Simulation summary

Compound; Space group; Case; Method; Remark; Result; measured
LiFeO3; P1; Ru_Fe defect (site 2 of 2), 1 out of 6; HISS; "not the ground state; doubtful"; calculated widest gap in the density of states around EF 2.076 eV; -
CaMnAsH; P4/nmm; (100) face, 7.6 Å thick film; PBEsol; -; specific surface energy 1.30 J/m^2; -
B2 CoGa; Pm-3m; Pb substituting for Ga, 1 in 16; PBEsol; -; substitution energy E_sub 2.98 eV; -
AsSBr; P2_1/m; -; r2SCANh; -; "calculated widest gap in the density of states around EF 1.890 eV; calculated HOMO-LUMO gap 1.890 eV"; AsSBr (phase not stated): band gap 2.5 eV (thermal gap from conductivity, conductivity versus temperature)
wolframite-type magnesium tungsten oxide; -; Mn_Mg defect, 1 out of 4; HISS; -; "calculated widest gap in the density of states around EF 4.166 eV; calculated HOMO-LUMO gap 4.166 eV; net spin magnetisation per cell 5 μB"; undoped MgWO4 (wolframite, monoclinic, P2/c): band gap 4.06 eV
Sr3IrC3P2N; Pm; -; PET-OMat-S (machine-learned potential); -; formation energy from the elements -0.40 eV atom⁻¹; -
SnTe; Fmmm; -; mBEEF; -; average DOS within approximately ±0.4 eV of the Fermi level 0.257 states/eV per atom; -
Cd5ZnS3Te3; Cm; Te_Cd^0 defect (site 4 of 5), 36-atom supercell, elemental reference states; r²SCAN; -; defect formation energy 2.61 eV; -
YBiO4; P2/c; (001) face, 5.4 Å thick film; HSE06; -; specific surface energy 0.90 J/m^2; -
BaLaMn2S5; P4/mmm; P_S defect (site 2 of 2), 1 out of 20; SevenNet-l3i5 (machine-learned potential); not the ground state; substitution energy E_sub 1.47 eV; -
ordered Hf1.5Ti0.5Pd; P4mm; (110) face, 9.1 Å thick film; HSEsol; -; calculated energy gap 0.00 eV; -
Ti4CrAlC2; P-6m2; (11-20) face, 4.5 Å thick film; PBEsol; -; "average DOS within approximately ±0.2 eV of the Fermi level 0.873 states/eV per atom; max. atomic spin moment ms 0.000 μB"; -
Cu6ZnAl; P-6m2; C_i^0 defect, 24-atom supercell, elemental reference states; PBEsol; -; defect formation energy 2.68 eV; -
SnB2TiO6; R-3; neutral B vacancy, 40-atom cell; r²SCAN; -; "average displacement of first-nearest-neighbor atoms away from the defect site 0.393 angstrom; maximum displacement of a host atom from its unrelaxed position 0.620 angstrom"; -
CsPbInCl6; P312; Al_Pb defect, 1 out of 6; PBEsol; -; substitution energy E_sub -0.11 eV; -
ThSi2-type yttrium disilicide; -; Ga_Si defect, 1 out of 36; vdW-DF-cx; doubtful: it includes the strain energy of another functional's geometry; substitution energy E_sub -0.18 eV; -
ilmenite-type zinc metatitanate; R-3; (10-11) face, 16.7 Å thick film; HSE06; -; ionisation energy 7.74 eV; -
PdNi2Al3; P4/mmm; -; v2-sregTM; -; average DOS within approximately ±0.2 eV of the Fermi level 0.396 states/eV per atom; -
Nb3Cr; Fm-3m; (110) face, 11.2 Å thick film; WC; -; average DOS within approximately ±0.2 eV of the Fermi level 1.235 states/eV per atom; -
CoNi4Ag3; Cmmm; -; PBEsol; -; formation energy from the elements 0.28 eV atom⁻¹; -
MnS2; P-3m1; sheet, 1 layer; rVV10; -; "mean distance to the closest neighbouring atom 2.352 angstrom; distance between the outermost atomic planes 2.677 angstrom; unit-cell parameter a 3.350 angstrom"; -
U2RhC2; I4/mmm; (001) surface, 18.5 Å film; mBEEF; -; "average DOS within approximately ±0.2 eV of the Fermi level 1.422 states/eV per atom; spin polarisation of the electronic states near the Fermi level 81.39 %; max. atomic spin moment ms 1.650 μB"; -
Co2NiGa3; P4/mmm; Fe_Co defect, 1 out of 8; r²SCAN; -; average DOS within approximately ±0.4 eV of the Fermi level 0.496 states/eV per atom; -
SrMnZrN3; P2_1/m; (110) face, 9.0 Å thick film; HSE06; doubtful: it includes the strain energy of another functional's geometry; specific surface energy 1.04 J/m^2; -